crystal & space group & system & theory & remark & result & observed \\
\hline
Sr$_{2}$MgH$_{6}$ & P-3m1 & - & HSE06 & - & lattice parameter along the a axis 5.466 Å; unit-cell parameter c 4.189 Å; calculated density 3.150 g/cm^3; ⟨d$_{NN}$⟩ 2.081 Å; minimum first-shell distance around H 1.944 Å; maximum first-shell bond length around hydrogen 1.944 Å & a = 5.561, c = 4.171 Å (293 K, powder diffraction) \\
Rh$_{5}$TlAl$_{4}$ & P4/mmm & +3.6% shear strain between [100] and [001] & HSE06 & - & calculated bandgap 0.00 eV & - \\
Ga3AlPSb3 & R3m & - & r²SCAN+D3(BJ) & - & average DOS within approximately ±0.2 eV of the Fermi level 0.032 states/eV per atom & - \\
alpha-N & Pa-3 & - & r²SCAN+D3(BJ) & doubtful & m$_{h}$* (harmonic average over directions) 7.535 mₑ & - \\
K$_{4}$Ge$_{4}$As$_{2}$SbP & Cm & - & PET-OMat-S (machine-learned potential) & - & bulk modulus B 28 GPa & - \\
NiCoSe3 & Cmc21 & - & r2SCAN & - & average DOS within approximately ±0.2 eV of the Fermi level 0.667 states/eV per atom & - \\
YInF$_{6}$ & R-3 & - & SCAN & doubtful: it includes the strain energy of another functional's geometry & E$_{form}$ -3.59 eV per atom & - \\
Mg$_{3}$Cd$_{2}$HgSe$_{6}$ & P3m1 & at 2 GPa & PBEsol & - & volume per atom 26.3 Å^3/atom & - \\